First-principles data

formula	symmetry	system	method	result	lab value
Ag2Sn2Si3P6	I-42m	-	DFT (r2SCAN)	incompressibility 61 GPa	-
Ba₂CdTaO₆	No. 225	(110) surface	DFT (r2SCAN)	surface formation energy 0.90 J/m2	-
Sr4Ir6O19	I23	-	hybrid DFT (HSE06)	E_g (HSE06) 0.00 eV	-
skippenite (Bi₂TeSe₂)	No. 166	-	r²SCAN+rVV10	G-modulus 20 GPa; modulus of elasticity 49 GPa	-
NbVO₅	No. 9	-	r²SCAN+U	static ε_r 24.2	-
Bi2Sb	Pmma	(010) surface	r²SCAN+rVV10	electron work function 4.02 eV	-
hexagonal Pd₂Ge	-	-	DFT (r2SCAN)	net magnetization 0.00 μ_B/atom	-
Sc₃GaN	No. 221	-	DFT (r2SCAN)	formation energy from the elements -1.29 eV atom⁻¹	-
PrZn₂	No. 74	-	anisotropic Eliashberg theory in r²SCAN	anisotropic Eliashberg T_c (r2SCAN) 4.7 K	-
CuAu-ordered GaAlN₂	No. 115	temperature: 300, grain: 20	Boltzmann equation in r²SCAN	average lattice thermal conductivity at room temperature from the Boltzmann transport equation with r2SCAN 145.24 W/(m·K); smallest eigenvalue of the κ_L tensor at room temperature (r2SCAN-BTE) 118.61 W/(m·K); anisotropy factor κ_lat(max)/κ_lat(min) at room temperature from the BTE with the r2SCAN meta-GGA 1.34; mean relative phonon linewidth at room temperature (BTE, r2SCAN) 0.30 %; wave-like tunneling fraction of the lattice thermal conductivity at room temperature from the Boltzmann transport equation with r2SCAN 0.00 %; average lattice thermal conductivity at room temperature for a grain size of 20 nm (r2SCAN) 18.1 W/(m·K)	-
GaGeAsSe	No. 186	wavelength: 580, thickness: 500, diameter: 5, bias: 0, gap: HSE06, bands: semilocal	AMSET (on r²SCAN's bands)	electron mobility in the photodiode 425.0 cm²/(V s); photodiode hole mobility μ_h 260.6 cm²/(V s)	-
MgZn₃O₄	No. 31	(120) surface	DFT (r2SCAN)	surface formation energy 1.24 J/m2	-
half-Heusler LaPdBi	-	(100) surface	DFT (r2SCAN)	ionization energy 3.58 eV	-
digallium tritelluride	No. 122	temperature: 600, bands: hse06, carriers: holes, doping: 19	r²SCAN's bands fitted to HSE06's (with spin-orbit coupling)	E_CBM − E_VBM of the bands used (HSE06+SOC) 0.98 eV	-
Sn₄Sb₂Te	No. 166	-	DFT (r2SCAN)	intermediate-to-maximum principal plasma frequency ratio 0.94; solar absorptance of a flat surface 20 %; daylight transmittance at a film thickness of 10 nm 12 %; plasmonic quality factor −ε_1/ε_2 at 350 nm 2.62; optical reflectivity at a wavelength of 350 nm 82 %; absolute reflectance anisotropy between polarizations at 350 nm 2 points	-
AlNbO₃	No. 29	-	DFT (r2SCAN)	V/N 11.0 A^3/atom	-
TiPd₅Hg₂	No. 139	-	DFT (r2SCAN)	incompressibility 148 GPa	-
MgCdCl₄	No. 166	-	HSE06+D3	net magnetization 0.00 μ_B/atom	-
In₃AlGeSiAs₄	No. 8	-	r²SCAN+rVV10	incompressibility 66 GPa	-
ThIrSb	No. 216	temperature: 900, bands: hse06, carriers: holes, doping: 19	perturbation theory (r²SCAN)	high-frequency dielectric constant ε_∞ used in the AMSET calculation 20.8	-
CsLa₂Ag₃Te₅	No. 63	-	hybrid DFT (HSE06)	calculated electronic band gap 1.81 eV	-
Ra₂AuO₄	No. 139	(001) surface	DFT (r2SCAN)	surface formation energy 0.41 J/m2	-
Mg2Ga	Pnma	-	r²SCAN, from the optical spectrum	Drude plasma frequency 6.27 eV	-
YSc₆Se₈	No. 225	wavelength: 633, thickness: 10	DFT (PBEsol)	lowest plasma energy E_p over electric-field directions 4.22 eV; intermediate-to-maximum principal plasma frequency ratio 1; optical reflectivity at a wavelength of 633 nm 13 %; plasmonic quality factor −ε_1/ε_2 at 633 nm 0.00; lightness L* 52; color coordinate a* -5	-
SrB₅C	No. 99	-	r²SCAN, for the best-conducting or the mean polarisation	ħω_p of the lowest plasmon (most conductive polarisation or polarisation average) 2.20 eV	-
yttrium vanadate	No. 141	temperature: 300	Boltzmann equation in the hybrid HSE06	mean phonon thermal conductivity at room temperature from Boltzmann transport with the HSE06 hybrid functional 8.94 W/(m·K); phonon thermal conductivity κ_ph in the direction where it is lowest, from the Boltzmann equation with HSE06 at room temperature 7.72 W/(m·K); ratio of maximum to minimum directional lattice thermal conductivity at room temperature from the Boltzmann transport equation with HSE06 1.48; mean ratio of phonon linewidth to phonon frequency at room temperature from the Boltzmann equation with HSE06 force constants 1.85 %; fractional contribution of the wave-like channel to κ_ph at room temperature (BTE, HSE06 force constants) 5.33 %	thermal conductivity = 8.9 W/(m K) (in the basal plane, 295 K, quasi-one-dimensional flash method)
AgInTeSe	No. 24	(012) surface	DFT (r2SCAN)	surface formation energy 0.32 J/m2	-
CaPb₄Se₅	No. 139	temperature: 600, bands: hse06, carriers: holes, doping: 19	strained cells' stresses (r²SCAN+rVV10)	P-wave modulus (AMSET input) 94 GPa	-
lithium metaborate	No. 29	-	DFT (r2SCAN)	r2SCAN-BTE κ_l ∥ a at room temperature 24.86 W/(m·K); component of the lattice thermal conductivity tensor along b at room temperature (DFT-r2SCAN, BTE) 26.18 W/(m·K); c-axis lattice thermal conductivity at room temperature from the Boltzmann transport equation with r2SCAN 27.63 W/(m·K); r2SCAN BTE mean free path Λ_50 at 50% thermal conductivity accumulation at room temperature 90.2 nm; r2SCAN-BTE orientationally averaged lattice thermal conductivity at room temperature in the isotopically pure limit 27.02 W/(m·K); proportion of heat-carrying phonon scattering due to four-phonon interactions in an r2SCAN BTE calculation at room temperature 3.0 %	-
chromium orthoniobate	No. 30	-	a learned potential, harmonic, on a structure that the potential relaxed and DFT didn't	frequency of the softest zone-centre optic mode with a machine-learning interatomic potential (negative when imaginary) 154 cm-1; highest zone-centre mode wavenumber from an ML force field neglecting LO/TO splitting 879 cm-1; phonon ω_min over cell-doubling q (ML potential, < 0 if imaginary) 98 cm-1; wavenumber of the largest imaginary mode from a machine-learned force field (written as negative, 0 if absent) 0 cm-1; maximum phonon frequency (machine-learning potential) 880 cm-1; mean phonon frequency ⟨ω⟩ (MLIP) 409 cm-1	-
Cs₃RbTe₃S₃	No. 1	(10-1) surface	r²SCAN+rVV10	surface formation energy 0.27 J/m2	-
Co₂Pt	No. 63	(001) surface	DFT (r2SCAN)	electron work function 5.06 eV	-